First-principles data

Formula & Symmetry & System & Method & Remark & Theoretical energy gap [eV] & measured \\
\hline
ordered PbS$_{0.2}$Se$_{0.8}$ & C2/m & - & GGA-PBEsol & - & 0.2 & - \\
chalcopyrite CuAlS2 & I-42d & +1% uniaxial strain along [001] & HISS & - & 3.7 & unstrained CuAlS2 (chalcopyrite, I-42d): band gap = 3.49 eV (direct) \\
InGa$_{4}$P$_{3}$Sb$_{2}$ & R3m & - & HISS & - & 0.5 & - \\
Ba$_{6}$SrMg$_{2}$Ca$_{3}$ & Imm2 & - & HSE & - & 0.0 & - \\
LaAg2Si2 & Fmmm & - & HSE & - & 0.0 & - \\
Mg$_{4}$ZnS$_{3}$Se$_{2}$ & R3m & -1% biaxial strain in the (0001) plane & HSE & - & 3.3 & - \\
HgZn$_{2}$TeSe$_{2}$ & Imm2 & - & HISS & - & 1.3 & - \\
BiSbTe$_{5}$ & Cm & -2% uniaxial strain along [010] & evGW0@r²SCAN & - & 0.9 & - \\
Ga$_{3}$As$_{2}$Sb & Pmn2$_{1}$ & - & GGA-PBEsol & - & 0.0 & - \\
In$_{6}$PAs$_{5}$ & P$\bar{4}$m2 & - & HSE & - & 0.5 & - \\
ordered RuGe$_{0.5}$Si$_{0.5}$ & Fm$\bar{3}$m & - & GGA-PBEsol & - & 0.0 & RuGe0.5Si0.5 (alloy, P213): band gap = 0.2 eV (electrical transport) \\
In2P2S2Te3Se3 & P1 & - & GGA-PBEsol & - & 0.8 & - \\
Al$_{3}$PBi$_{2}$ & P3m1 & on the lattice of Al3PSb2 & HSE & - & 0.3 & - \\
FeSn$_{4}$ & I4/mmm & - & HSE & - & 0.0 & - \\
BaSr$_{3}$N$_{4}$Cl$_{2}$ & P1 & - & r²SCAN & - & 0.0 & - \\
Na4H2ClBr & P2/m & at 6 GPa & HSE & - & 5.2 & - \\
AgZnAsO$_{4}$ & I$\bar{4}$ & +0.75% biaxial strain in the (001) plane & HSE & - & 2.8 & - \\
Al$_4$GaInN$_3$P$_3$ & Cm, no. 8 & -3% uniaxial deformation along [100] & LDA & - & 0.4 & - \\
HgSiS & Pmn21 & - & r²SCAN & - & 0.2 & - \\
LuInNb$_{2}$O$_{8}$ & Cm & - & r²SCAN & - & 3.9 & - \\
In2Ga2NAs3 & R3m & - & HSE & - & 0.0 & - \\
Ti$_{3}$MoRh$_{2}$ & P4/mmm & on the lattice of Ti3MoCu2 & HSE & - & 0.0 & - \\
AgAl5 & C2/m & - & r²SCAN-L & - & 0.0 & - \\
SrGaN & P4/nmm & -3% uniaxial strain along [100], other dimensions held & mBEEF & - & 0.0 & - \\
YLuPSbO$_{8}$ & I$\bar{4}$m2 & on the lattice of YLuPAsO8 & GGA-PBEsol & - & 3.3 & - \\
Au$_{2}$Tl$_{2}$I$_{3}$Br$_{5}$ & P1 & +1.5% biaxial strain in the (001) plane & DD-r²SCANH & - & 1.4 & - \\
SrZnO2 & Pnma & at 4 GPa & r²SCAN & - & 2.9 & SrZnO2 (Pnma): band gap = 3.95 eV (nanostructure, optical absorption edge) \\
SbAsTe$_{3}$ & C2/m & - & HSE06+D3(BJ) & - & 0.5 & - \\
B20 RuGe & P213 & -3% uniaxial strain along [001] & r²SCAN0 & doubtful & 1.2 & unstrained RuGe (B20 cubic, P213): band gap = 0.15 eV (ceramic, electrical resistivity) \\
Zn$_{2}$SnSiO$_{6}$ & R3 & - & LDA & - & 2.2 & - \\
Al$_{3}$As$_{2}$Sb & P3m1 & at 4 GPa & SCAN & - & 0.8 & - \\
Zr$_{4}$CoCu & Cmmm & - & r²SCAN & - & 0.0 & - \\